Calculated properties

Calculations on ordered NiGe0.125Si0.875 [R3, rhombohedral] with MACE-MPA-0 (machine-learned potential) yield a mean atomic volume of 11.4 Å^3/atom.
With MACE-MPA-0+D3(BJ) (machine-learned potential), we obtain for Cu2InScO4 [P312] a mean atomic volume of 13.5 Å^3/atom.
With GGA-PBEsol, we obtain for Ga2AlN3 [Cm] (-1.5% uniaxial strain along [100]) a mean atomic volume of 11.0 Å^3/atom.
Calculations on Au4PbP10 [R3m, rhombohedral] with PET-MAD-S 1.6 (machine-learned potential) yield a mean atomic volume of 20.6 Å^3/atom.
Calculations on SnSi2O6 [C2, monoclinic] (-1.5% uniaxial strain along [100]) with MACE-MPA-0 (machine-learned potential) yield a mean atomic volume of 14.8 Å^3/atom.
In experiments on unstrained EuBi2O4Br (P4/mmm), the volume is 17.46 Å³/atom (diffraction). Calculations on EuBi2O4Br [P4/mmm] (-1.2% biaxial strain in the (001) plane) with PET-OMat-S (machine-learned potential) yield a mean atomic volume of 18.2 Å^3/atom.
With GGA-PBE, we obtain for ordered PtGe0.5Si0.5 [Pmn21, orthorhombic] (-1.5% biaxial strain in the (001) plane) a mean atomic volume of 15.9 Å^3/atom.
With Tersoff (force field), we obtain for ordered Ge0.125Si0.875 [P-4m2, tetragonal] a mean atomic volume of 20.3 Å^3/atom.
With GGA-PBE, we obtain for ordered Al0.5Ga1.5O3 [Cm, monoclinic] a mean atomic volume of 10.7 Å^3/atom.
Calculations on ScZrRu3Ni3 [P-4m2] with GGA-PBEsol yield a mean atomic volume of 13.6 Å^3/atom.
With PET-OMAD-S (machine-learned potential), we obtain for Nb3VCN3 [Pmm2] a mean atomic volume of 10.2 Å^3/atom.
Calculations on InGaPAs [P3m1, trigonal] (-1.2% biaxial strain in the (0001) plane) with GFN1-xTB (tight binding) yield a mean atomic volume of 24.0 Å^3/atom.
Calculations on Ga3As2Sb [Imm2, orthorhombic] (-1% biaxial strain in the (100) plane) with GGA-PBEsol yield a mean atomic volume of 24.4 Å^3/atom.
Calculations on Li2PtH4 [I4/mmm, tetragonal] with GGA-PBEsol yield a mean atomic volume of 9.1 Å^3/atom.
Calculations on La2SSe2 [P-6m2, hexagonal] (-0.5% biaxial strain in the (10-10) plane) with PET-OMat-S+D3(BJ) (machine-learned potential) yield a mean atomic volume of 33.7 Å^3/atom.
With GGA-PBE, we obtain for LaRh2As2 [P4/nmm, tetragonal] (+1.5% biaxial strain in the (001) plane) a mean atomic volume of 19.2 Å^3/atom.
Calculations on Ba2SrCaTi4O12 [I4/mmm, tetragonal] with rigid-ion Morse (force field) yield a mean atomic volume of 12.3 Å^3/atom.
Calculations on ordered Sc0.5Ga0.5N [P-4m2, tetragonal] with DFT-LDA yield a mean atomic volume of 12.6 Å^3/atom.
With GGA-PBEsol, we obtain for Sc3BiO6 [R32, rhombohedral] (R3 order with 38% unlike pairs) a mean atomic volume of 12.5 Å^3/atom.
With GGA-PBE, we obtain for MgO2 [P42/mnm] a mean atomic volume of 11.8 Å^3/atom.
Calculations on Ti2CN [R-3m, rhombohedral] (+1.5% uniaxial strain along [1-100]) with GGA-PBE yield a mean atomic volume of 10.0 Å^3/atom.
Experimentally, unstrained YTaO4 (P2/c) has a volume of 12.22 Å³/atom (diffraction). With GGA-PBEsol, we obtain for M'-YTaO4 [P2/c] (-1% biaxial strain in the (100) plane) a mean atomic volume of 11.9 Å^3/atom.
With PET-OMat-S (machine-learned potential), we obtain for RuNiAl2 [P4/mmm] (-0.5% uniaxial strain along [100]) a mean atomic volume of 12.8 Å^3/atom.
Experiment gives unstrained Te (P3121) a volume of 33.99 Å³/atom (diffraction). Calculations on t-tellurium (+1.5% biaxial strain in the (0001) plane) with PBEsol+D3 yield a mean atomic volume of 32.2 Å^3/atom.